Simulation summary

r2SCAN+D4 gives fergusonite lanthanum orthoniobate a heat of formation of -3.48 eV per atom.
DFT-HSE06 gives tetragonal holmium orthophosphate in I41/amd, tetragonal a heat of formation of -3.20 eV per atom. Measurements on it find a formation enthalpy of -1972 kJ/mol (powder, 298.15 K, oxide-melt solution calorimetry).
rVV10 gives B2 ScPd a heat of formation of -0.89 eV per atom. As measured, ScPd (Pm-3m) has a formation enthalpy of -179 kJ/mol.
MACE-MPA-0 (a learned potential that was trained on PBE), at its own relaxed structure and not DFT's predicts that Ni2VGa in Fm-3m has a heat of formation of -0.28 eV per atom.